DFT results

crystal & space group & system & method & remark & result & measured \\
\hline
LaOBr & P4/nmm & - & HSEsol & - & theoretical band gap 5.09 eV & optical gap 5.35 eV (powder, diffuse reflectance edge) \\
GeP$_{2}$ & Pa$\bar{3}$ & under an applied pressure of 16 GPa & DFT (r2SCAN) & - & theoretical band gap 0.00 eV & - \\
TlSbTeO$_{6}$ & P312 & - & hybrid DFT (HSE06) & - & volume 17.0 Å³/atom & - \\
Cu$_{2}$PS$_{4}$ & I$\bar{4}$2m & (001) plane strained biaxially by -1.2% & DFT (PBEsol) & - & lowest optical phonon at the zone centre (negative if imaginary) 96.91 cm⁻¹ & - \\
Sn$_{2}$AsTe & R$\bar{3}$m & - & SCAN+rVV10 & - & volume 27.1 Å³/atom & - \\
NbPt & P4/nmm & - & DFT (r2SCAN) & - & density of states within about 0.2 eV of the Fermi level 0.607 states/eV per atom; mean Fermi velocity 5.015 10⁵ m/s; Drude plasma energy (mean over directions) 5.657 eV; Drude plasma energy (in the basal plane) 6.091 eV; Drude plasma energy (along c) 4.671 eV; resistivity times mean free path, ρλ (mean over directions) 9.335 10⁻¹⁶ Ω m² & - \\
TaW$_{3}$Ni$_{2}$ & Fmm2 & - & DFT (r2SCAN) & - & volume 14.3 Å³/atom & - \\
NaAlS$_{2}$ & R$\bar{3}$m & - & hybrid DFT (HSE06) & - & theoretical smallest direct gap 4.088 eV & - \\
B2PAs & P-4m2 & - & DFT (r2SCAN) & - & theoretical smallest direct gap 1.491 eV & - \\
PtAlSn & F$\bar{4}$3m & - & optPBE-vdW & - & density of states within about 0.2 eV of the Fermi level 0.369 states/eV per atom; mean Fermi velocity 9.187 10⁵ m/s; Drude plasma energy (mean over directions) 6.693 eV; resistivity times mean free path, ρλ (mean over directions) 11.60 10⁻¹⁶ Ω m² & - \\
In$_{3}$GaPSb$_{3}$ & R3m & under an applied pressure of 2 GPa & DFT (PBEsol) & without LO-TO splitting & top optical phonon 309 cm-1 & - \\
Li$_{2}$Sn$_{2}$BrCl$_{5}$ & P1 & - & DFT (r2SCAN) & doubtful & hole mass (harmonic mean over directions) 2.734 m_e & - \\
InAl3N3As & P3m1 & - & DFT (LDA) & doubtful: it includes the strain energy of another functional's geometry & energy of formation -0.74 eV/atom & - \\
Nb3Al5As & C2 & - & hybrid DFT (HSE06) & - & volume 16.3 Å³/atom & - \\
ZrOTe & P4/nmm & - & v2-sregTM & - & theoretical smallest direct gap 1.033 eV & - \\
K$_{2}$PtSeS & C2/c & - & rev-vdW-DF2 & doubtful & hole mass (harmonic mean over directions) 1.570 m_e & - \\
ScVO$_{4}$ & P2/c & - & DFT (PBEsol) & - & mean electron mass 2.98 m_e & - \\
YScAlN$_{3}$ & P3m1 & uniaxial strain ∥ [0001]: -1% & PET-OMat-S (machine-learned potential) & - & energy relative to the unstrained cell 1.358 meV/atom; uniaxial stress, positive in tension -3.736 GPa & - \\
CsRbCaCl4 & I4mm & - & r2SCANh & - & theoretical smallest direct gap 6.465 eV & - \\
Cu2ScLaO4 & P-3m1, trigonal & in the YScCu2O4 lattice & DFT (r2SCAN) & - & mean electronic relative permittivity 5.429; long-wavelength refractive index (mean over directions) 2.330; birefringence (extraordinary less ordinary index) -0.139 & - \\
In$_{4}$BrCl$_{3}$ & Cm & - & DFT (PBEsol) & doubtful & mean electronic relative permittivity 7.744; long-wavelength refractive index (mean over directions) 2.783 & - \\
MoSi$_{2}$C$_{3}$ & P3m1 & - & MS2 & - & density of states within about 0.2 eV of the Fermi level 0.225 states/eV per atom & - \\
Ga$_{2}$Al$_{2}$PAs$_{3}$ & Amm2 & - & hybrid DFT (HSE06) & - & theoretical smallest direct gap 1.876 eV & - \\
SrCdF4 & I41/a & - & DFT (PBEsol) & - & lowest optical phonon at the zone centre (negative if imaginary) 74.62 cm⁻¹; mean electronic relative permittivity 2.549; long-wavelength refractive index (mean over directions) 1.597; birefringence (extraordinary less ordinary index) 0.002 & - \\